First-principles data

HSE06@PBE predicts that Zn3SeTe2 in P3m1 (+1% biaxial strain in the (0001) plane) has a theoretical bandgap energy of 1.47 eV. r²SCAN predicts that hexagonal VNb4TaN6 in P-6 has a theoretical bandgap energy of 0.00 eV. GW (G₀W₀@PBE) gives wurtzite BAs a theoretical bandgap energy of 1.72 eV. As measured, BAs (cubic (zinc blende), F-43m) has a band gap of 1.82 eV (single crystal, 300 K, UV-visible absorption). GGA-PBEsol gives tetragonal NiFeN in P4/mmm (under biaxial strain of +1% in the (001) plane) a theoretical bandgap energy of 0.00 eV. DFT-LDA gives orthorhombic TiSiO4 in Cmmm (under uniaxial strain of +0.8% in the [100] direction) a theoretical bandgap energy of 1.01 eV. GGA-PBE gives tetragonal Hf4PbSrBa2O12 in I4/mmm (under uniaxial strain of -1.6% in the [100] direction) a theoretical bandgap energy of 3.73 eV. r2SCAN+D3(BJ)-ATM predicts that rhombohedral ordered Ta0.4Nb0.6C in R-3m (in the unit cell of Ta2Nb3N5) has a theoretical bandgap energy of 0.00 eV. r²SCAN gives V3W4N7 in P3m1 (+1.6% uniaxial strain along [0001]) a theoretical bandgap energy of 0.00 eV. r2SCANh predicts that zinc-blende BeSe in F-43m (+3% shear strain between [110] and [001]) has a theoretical bandgap energy of 3.48 eV. Experimentally, unstrained BeSe (F-43m) has a band gap of 4.0 eV. optB88-vdW gives Sn3PbSe2Te2 in I4/mmm (+1.5% biaxial strain in the (001) plane) a theoretical bandgap energy of 0.00 eV. DFT-LDA predicts that orthorhombic Nb5TaP6 in Imm2 has a theoretical bandgap energy of 0.00 eV. DFT-LDA predicts that arsenolite (As2O3) has a theoretical bandgap energy of 3.86 eV. In experiments on it, the band gap is 4.0 eV (senarmontite type). HSE06+D3(BJ) predicts that Mg2STe in P3m1 has a theoretical bandgap energy of 2.38 eV. PBE+D3(BJ) predicts that Mo4SSeTe6 in Pm (-1% uniaxial strain along [010]) has a theoretical bandgap energy of 0.34 eV. HSE gives rhombohedral Ge2ZrTiO6 in R3m (under uniaxial strain of -1.2% in the [0001] direction) a theoretical bandgap energy of 3.55 eV. DFT-LDA predicts that tetragonal SrHfO3 in I4/mcm has a theoretical bandgap energy of 4.01 eV. As measured, SrHfO3 (cubic perovskite, Pm-3m) has a band gap of 6.1 eV. GGA-PBEsol gives AlGa3N4 in P-43m a theoretical bandgap energy of 2.32 eV. Experimentally, Al0.25Ga0.75N (alloy, amorphous) has an optical gap of 4.1 eV (film, from transmission cutoff near 300 nm, UV-visible transmission). GGA-PBE predicts that orthorhombic GaB2P3 in Cmc21 (under biaxial strain of +1.2% in the (100) plane) has a theoretical bandgap energy of 0.18 eV. LAK predicts that rhombohedral MoHfCSi in R3m (in the unit cell of NbMoCSi) has a theoretical bandgap energy of 0.00 eV. HSE predicts that GeSiO4 in F-43m has a theoretical bandgap energy of 6.05 eV. GW (G₀W₀@PBEsol) predicts that trigonal ordered Ge0.5Si0.5C in P3m1 has a theoretical bandgap energy of 2.44 eV. GGA-PBEsol gives CuAl3 in P-3m1 a theoretical bandgap energy of 0.00 eV. HSE predicts that rhombohedral ZnPbI4 in R-3m has a theoretical bandgap energy of 2.23 eV. r2SCAN+rVV10 predicts that tetragonal GeBi2S2Te2 in I-4m2 (under an applied pressure of 6 GPa) has a theoretical bandgap energy of 0.00 eV. rSCAN predicts that tetragonal Bi2LaLi in P4/nmm has a theoretical bandgap energy of 0.00 eV. r²SCAN predicts that tetragonal SiO2 in I41/amd has a theoretical bandgap energy of 6.78 eV. Measurements on SiO2 (phase not stated) find a band gap of 8.95 eV. r²SCAN predicts that monoclinic CoPtMn2 in C2/m (under an applied pressure of 7.5 GPa) has a theoretical bandgap energy of 0.00 eV. GGA-PBE gives tetragonal TaLaO4 in P-4m2 (in the unit cell of LuTaO4) a theoretical bandgap energy of 1.72 eV. r2SCAN0 gives orthorhombic SnZrO4 in Pnc2 a theoretical bandgap energy of 5.97 eV. vdW-DF-cx predicts that ZrMoCN in P3m1 has a theoretical bandgap energy of 0.00 eV. rev-vdW-DF2 gives cubic C in Fd-3m a theoretical bandgap energy of 4.15 eV. Experiment gives C (Fd-3m) a band gap of 5.5 eV (diamond). GGA-PBEsol gives trigonal Cd3HgS2Se2 in P3m1 a theoretical bandgap energy of 0.18 eV.